| formula | symmetry | observed | theory | bulk modulus K [GPa] |
|---|---|---|---|---|
| monoclinic RbAlP2S7 | C2 | - | r2SCAN+rVV10 | 25 |
| monoclinic TiVS3 | P21/m | - | r²SCAN | 68 |
| tetragonal MnPd12Cu3 | P4/mmm | - | r²SCAN | 175 |
| orthorhombic Cu2PSe3 | Imm2 | - | r²SCAN | 65 |
| rhombohedral Pt3B2 | R-3c | - | r²SCAN | 256 |
| LaYAgZn | P4mm | - | r²SCAN | 60 |
| hexagonal Zr3Ir2PtAl3 | P-62m | - | r²SCAN | 174 |
| trigonal TiMo2NiP4 | P-3m1 | - | r²SCAN | 189 |
| hexagonal Hf6CoAl2 | P-62m | - | r²SCAN | 124 |
| tetragonal TiVIn2 | P4/mmm | - | r²SCAN | 92 |
| trigonal GeSiSe3 | P-31m | - | r2SCAN+rVV10 | 35 |
| rhombohedral La2Pd6As | R-3m | - | r²SCAN | 120 |
| alluaudite Na2Fe3(PO4)3 | - | - | r2SCAN+U | 117 |
| La2YCuS5 | Pnma | - | r²SCAN | 81 |
| tetragonal Sc3Pd2 | P4/mmm | - | r²SCAN | 96 |
| tetragonal IrZn3 | I4/mmm | - | r²SCAN | 168 |
| rhombohedral zinc germanate | R-3 | bulk modulus 117.8 GPa (powder, 295 K, synchrotron X-ray diffraction in a diamond anvil cell) | r²SCAN | 122 |
| Pd3AuSn2Sb6 | R-3 | - | r²SCAN | 88 |
| orthorhombic Ti5Si | Cmmm | - | r²SCAN | 121 |
| HoNiGe2 | Cmcm | - | r²SCAN | 113 |
| orthorhombic NiPd6Ga | Cmmm | - | r²SCAN | 169 |
| tetragonal Ti5GaSn2 | I4/mcm | - | r²SCAN | 114 |
| tetragonal Ba8Si | I4/mmm | - | r²SCAN | 9 |
| cubic VAl10 | Fd-3m | - | r²SCAN | 96 |